r2SCAN meta-GGA gives Cs3RbTe2 (P-4m2, #115) (+1.5% biaxial strain in the (001) plane) a lattice constant a of 6.367 Å, a lattice parameter c of 8.748 Å, a density ρ of 3.462 g/cm3, a mean nearest-neighbour distance of 3.852 Å, a shortest bond length from Rb to its first coordination sphere of 3.831 Å and a distance from rubidium to the furthest atom in its first coordination sphere of 3.831 Å. HSE06 hybrid DFT predicts that AlVO4 (F-43m) has a lattice constant a of 7.930 Å, a density ρ of 1.890 g/cm3 and a mean nearest-neighbour distance of 1.698 Å. r2SCAN meta-GGA predicts that Na2LaBiTeS3 (Pm, #6) (-0.5% uniaxial strain along [001]) has a lattice constant a of 7.356 Å, a unit cell dimension b of 4.242 Å, a lattice parameter c of 7.372 Å, a density ρ of 4.762 g/cm3, a mean nearest-neighbour distance of 2.876 Å and a shortest bond length from Bi to its first coordination sphere of 2.817 Å. r2SCAN meta-GGA gives Sc2IrNi3 (R-3m, #166) a lattice constant a of 4.836 Å, a lattice parameter c of 12.59 Å, a density ρ of 8.951 g/cm3 and a mean nearest-neighbour distance of 2.578 Å. HSE06 hybrid DFT gives 2H-YCuO2 a lattice constant a of 3.522 Å, a lattice parameter c of 11.41 Å, a density ρ of 4.999 g/cm3, a mean nearest-neighbour distance of 1.938 Å and a mean bond length at the Y site for 6-fold coordination of 2.278 Å. As measured, YCuO2 (P63/mmc) has a = 3.522, c = 11.42 Å (powder). rVV10 gives InGaSe3 (P2_1/m, #11) a lattice constant a of 6.960 Å, a unit cell dimension b of 3.971 Å, a lattice parameter c of 10.63 Å, a density ρ of 4.952 g/cm3, a mean nearest-neighbour distance of 2.524 Å and a β (conventional cell) of 105.8 deg. rVV10 gives gallium monochloride (Cmcm, #63) (+0.8% uniaxial strain along [001]) a lattice constant a of 3.803 Å, a lattice parameter c of 4.822 Å, a density ρ of 3.391 g/cm3, a mean nearest-neighbour distance of 2.466 Å, a shortest bond length from Cl to its first coordination sphere of 2.466 Å and a distance from chlorine to the furthest atom in its first coordination sphere of 2.466 Å. r2SCAN meta-GGA predicts that alpha-silver gallium oxide (R-3m, #166) (-2% biaxial strain in the (0001) plane) has a lattice constant a of 2.931 Å, a lattice parameter c of 18.77 Å, a density ρ of 7.476 g/cm3, a mean nearest-neighbour distance of 2.010 Å, a shortest bond length from Ga to its first coordination sphere of 1.980 Å and a distance from gallium to the furthest atom in its first coordination sphere of 1.980 Å. As measured, unstrained AgGaO2 (3-layer polytype, R-3m) has a = 2.989, c = 18.534 Å (powder). r2SCAN meta-GGA gives Pb5S4Se (I4/mmm) a lattice constant a of 4.256 Å, a lattice parameter c of 30.07 Å, a density ρ of 7.579 g/cm3 and a mean nearest-neighbour distance of 2.976 Å. r2SCAN meta-GGA predicts that Pd3Ag (R-3m, #166) has a lattice constant a of 5.583 Å, a lattice parameter c of 6.859 Å, a density ρ of 11.49 g/cm3, a mean nearest-neighbour distance of 2.791 Å and a mean bond length at the Ag site for 12-fold coordination of 2.794 Å. HSE06 hybrid DFT gives Ca2In3GaTe8 (Pm) (+2.4% biaxial strain in the (010) plane) a lattice constant a of 6.900 Å, a unit cell dimension b of 11.45 Å, a lattice parameter c of 6.981 Å, a density ρ of 5.114 g/cm3, a mean nearest-neighbour distance of 2.834 Å and a shortest bond length from Ca to its first coordination sphere of 3.346 Å. r2SCAN meta-GGA predicts that spinel Ge2SiN4 (+1% biaxial strain in the (111) plane) has a lattice constant a of 8.103 Å, a density ρ of 5.729 g/cm3, a mean nearest-neighbour distance of 1.859 Å, a shortest bond length from Ge to its first coordination sphere of 1.995 Å, a distance from germanium to the furthest atom in its first coordination sphere of 1.996 Å and an out-of-plane strain normal to (111) of -0.282 %. GGA-PBEsol gives AuGaTe2 (I-42d, #122) a lattice constant a of 6.207 Å, a lattice parameter c of 12.26 Å, a density ρ of 7.343 g/cm3, a mean nearest-neighbour distance of 2.664 Å, a shortest bond length from Ga to its first coordination sphere of 2.652 Å and a distance from gallium to the furthest atom in its first coordination sphere of 2.652 Å. r2SCAN meta-GGA gives Ga2AlN3 (I-4m2, #119) (-0.75% biaxial strain in the (110) plane) a lattice constant a of 3.157 Å, a lattice parameter c of 13.25 Å, a density ρ of 5.242 g/cm3, a mean nearest-neighbour distance of 1.916 Å, a shortest bond length from Al to its first coordination sphere of 1.890 Å and a distance from aluminum to the furthest atom in its first coordination sphere of 1.890 Å. r2SCAN meta-GGA predicts that In4GeS3 (I4/mmm, #139) has a lattice constant a of 5.620 Å, a lattice parameter c of 11.21 Å, a density ρ of 5.892 g/cm3 and a mean nearest-neighbour distance of 2.792 Å. r2SCAN meta-GGA predicts that BaCuSn3 (I4mm) has a lattice constant a of 4.945 Å, a lattice parameter c of 11.01 Å, a density ρ of 6.870 g/cm3 and a mean nearest-neighbour distance of 2.862 Å. r2SCAN meta-GGA predicts that Pb6CdSe7 (I4/mmm, #139) has a lattice constant a of 4.345 Å, a lattice parameter c of 42.61 Å, a density ρ of 7.881 g/cm3 and a mean nearest-neighbour distance of 2.933 Å. r2SCAN meta-GGA gives Sc2Co3Ga (R-3m) (at 10 GPa) a lattice constant a of 4.907 Å, a lattice parameter c of 11.29 Å, a density ρ of 7.119 g/cm3, a mean nearest-neighbour distance of 2.487 Å, a shortest bond length from Ga to its first coordination sphere of 2.355 Å and a distance from gallium to the furthest atom in its first coordination sphere of 2.355 Å. GGA-PBEsol predicts that KNaLi2Be4P4 (C2/m, #12) has a lattice constant a of 17.69 Å, a unit cell dimension b of 3.660 Å, a lattice parameter c of 6.345 Å, a density ρ of 2.043 g/cm3, a mean nearest-neighbour distance of 2.380 Å and a β (conventional cell) of 111.0 deg. HSE06 hybrid DFT gives MgLa2GeO6 (R-3) (at 15 GPa) a lattice constant a of 5.376 Å, a lattice parameter c of 12.97 Å, a density ρ of 7.226 g/cm3, a mean nearest-neighbour distance of 1.975 Å, a shortest bond length from La to its first coordination sphere of 2.406 Å and a distance from lanthanum to the furthest atom in its first coordination sphere of 2.406 Å. r2SCAN meta-GGA gives Rb2SrCd2S4 (C2/m, #12) a lattice constant a of 16.24 Å, a unit cell dimension b of 4.267 Å, a lattice parameter c of 7.997 Å, a density ρ of 3.895 g/cm3, a mean nearest-neighbour distance of 2.777 Å and a β (conventional cell) of 109.7 deg. GGA-PBEsol predicts that PrNiO3 (R-3c) has a lattice constant a of 5.404 Å, a lattice parameter c of 12.61 Å, a density ρ of 7.732 g/cm3, a mean nearest-neighbour distance of 1.998 Å and a mean bond length at the Ni site for 6-fold coordination of 1.929 Å. Experimentally, it has a = 5.461, c = 13.132 Å (rhombohedral perovskite, 873 K, powder diffraction). GGA-PBEsol gives Hf3TiCN3 (Pmmm, #47) a lattice constant a of 3.158 Å, a unit cell dimension b of 4.463 Å, a lattice parameter c of 6.313 Å, a density ρ of 11.89 g/cm3 and a mean nearest-neighbour distance of 2.216 Å. rVV10 predicts that SnSTe (P3m1, #156) has a lattice constant a of 3.968 Å, a lattice parameter c of 12.32 Å, a density ρ of 5.506 g/cm3 and a mean nearest-neighbour distance of 2.800 Å. HSE06 hybrid DFT gives Rb2TlI3 (Immm) (+1.5% biaxial strain in the (001) plane) a lattice constant a of 5.263 Å, a unit cell dimension b of 7.437 Å, a lattice parameter c of 15.37 Å, a density ρ of 4.174 g/cm3, a mean nearest-neighbour distance of 3.640 Å and a shortest bond length from Tl to its first coordination sphere of 3.601 Å. r2SCAN meta-GGA predicts that Zr6NiGa2 (P-62m, #189) (at 2 GPa) has a lattice constant a of 7.778 Å, a lattice parameter c of 3.366 Å, a density ρ of 7.019 g/cm3, a mean nearest-neighbour distance of 2.764 Å, a shortest bond length from Zr to its first coordination sphere of 2.591 Å and a distance from zirconium to the furthest atom in its first coordination sphere of 3.366 Å. r2SCAN meta-GGA predicts that zinc sulphide (P6_3mc, #186) has a lattice constant a of 3.811 Å, a lattice parameter c of 49.80 Å, a density ρ of 4.134 g/cm3 and a mean nearest-neighbour distance of 2.333 Å. Experimentally, ZnS (P63mc) has a = 3.82, c = 50.08 Å (16-layer polytype, diffraction). Experimentally, ZnS (wurtzite 2H, P63mc) has a density of 4.084 g/cm³ (X-ray density). r2SCAN meta-GGA predicts that LaPtSi (I4_1md, #109) (-1% biaxial strain in the (001) plane) has a lattice constant a of 4.238 Å, a lattice parameter c of 14.71 Å, a density ρ of 9.107 g/cm3, a mean nearest-neighbour distance of 2.695 Å, a shortest bond length from La to its first coordination sphere of 3.199 Å and a distance from lanthanum to the furthest atom in its first coordination sphere of 3.274 Å. Experimentally, unstrained LaPtSi (I41md) has a = 4.247, c = 14.521 Å (powder XRD). r2SCAN meta-GGA predicts that KBrCl2 (R-3m, #166) has a lattice constant a of 5.018 Å, a lattice parameter c of 22.13 Å, a density ρ of 1.960 g/cm3, a mean nearest-neighbour distance of 2.600 Å, a shortest bond length from Cl to its first coordination sphere of 2.411 Å and a distance from chlorine to the furthest atom in its first coordination sphere of 2.411 Å. r2SCAN meta-GGA gives Hf2SnGeO8 (Cmm2, #35) a lattice constant a of 6.656 Å, a unit cell dimension b of 6.665 Å, a lattice parameter c of 6.282 Å, a density ρ of 8.060 g/cm3 and a mean nearest-neighbour distance of 1.977 Å. GGA-PBEsol gives AuGa (Pnma) a lattice constant a of 6.053 Å, a unit cell dimension b of 3.634 Å, a lattice parameter c of 6.321 Å, a density ρ of 12.74 g/cm3 and a mean nearest-neighbour distance of 2.598 Å. Experimentally, AuGa (Pnma) has a = 6.267, b = 3.421, c = 6.397 Å (diffraction, on the paper's own axes). HSE06 hybrid DFT gives Ba2ZnAs2 (Ibam, #72) a lattice constant a of 6.926 Å, a unit cell dimension b of 13.49 Å, a lattice parameter c of 6.587 Å, a density ρ of 5.287 g/cm3, a mean nearest-neighbour distance of 2.865 Å and a mean bond length at the As site for 2-fold coordination of 2.602 Å. In the lab, it shows a = 6.878, b = 13.399, c = 6.541 Å (200 K, diffraction, on the paper's own axes).